Simulation summary

| Formula | Symmetry | System | observed | Method | Remark | Calculated VBM–CBM gap [eV] |
|---|---|---|---|---|---|---|
| Cu2O | Pn-3m | - | band gap = 2.2 eV (0 K) | HSE03 | - | 1.82 |
| HgZnSe2 | P3m1, no. 156 | - | - | HSE | - | 0.67 |
| PdCoNi2 | F-43m | - | - | LAK | - | 0.00 |
| Zn2HfO4 | Fd-3m, no. 227 | - | - | HSE06@PBE | - | 4.29 |
| HfOS (hafnium oxysulfide) | P213, no. 198 | - | - | r²SCAN0 | - | 5.04 |
| MgZnSe2 | P3m1, no. 156 | - | - | GW (G0W0 from PBE) | - | 2.66 |
| WMoO6 | P4cc, no. 103 | under biaxial strain of +1% in the (001) plane | - | HSE06@PBE | - | 2.32 |
| NbMo2CrN4 | P2/m, no. 10 | +3% (100) biaxial strain, out-of-plane dimension fixed | - | AM05 | doubtful | 0.00 |
| KNaLi2Se2 | P4mm, no. 99 | under biaxial strain of +2% in the (001) plane | - | PBE0@PBE | - | 3.70 |
| HgS (mercuric sulfide) | P63mc, no. 186 | under biaxial strain of -1.5% in the (10-10) plane | unstrained HgS (phase not stated): band gap = 2.0 eV (pigment vermilion) | TPSS | - | 0.00 |
| Na2BiNbO6 | R3, no. 146 | - | - | HSE | - | 2.55 |
| Rb2PtC2 | P-3m1 | on the lattice of Cs2PtC2 | - | HSE | - | 1.59 |
| In8Te2Se3S3 | P3m1, no. 156 | - | - | HSEsol | - | 0.83 |
| ScNbO4 (scandium orthoniobate) | P-4m2, no. 115 | - | ScNbO4 (monoclinic wolframite-type, P2/c): band gap = 4.8 eV (powder, UV-vis diffuse reflectance) | B3LYP | - | 3.56 |
| C3Si2 | R3m | -2% biaxial strain in the (11-20) plane | - | revTPSS | doubtful: the gap is so narrow that the bands may be crossed or inverted | 0.05 |
| ScInAlN3 | P4mm | - | - | WC | - | 0.00 |
| Hg3Zn2Se2Te3 | R3m | - | - | LDA | - | 0.00 |
| SrCu2As2 | P-3m1, no. 164 | - | SrCu2As2 (I4/mmm): band gap = 0 eV (a metal, no gap) | HSE | - | 0.00 |
| PdPtGe2 | P4mm | - | - | LDA | - | 0.00 |
| SiGe5N8 | I-4, no. 82 | under biaxial strain of +1% in the (001) plane | - | HSE06@PBE | - | 3.26 |
| Rb4Si2GeCS2 | Cm, no. 8 | +0.8% [100] uniaxial strain | - | HSE06@PBE | - | 1.62 |
| Ba2LaRuO6 | P-1, no. 2 | - | - | mBJ | - | 1.62 |
| HfVS2Se2 | - | sheet | - | AM05 | - | 0.00 |
| LaYO3 (lanthanum yttriate) | P3m1, no. 156 | - | - | HSE06@PBE | - | 5.87 |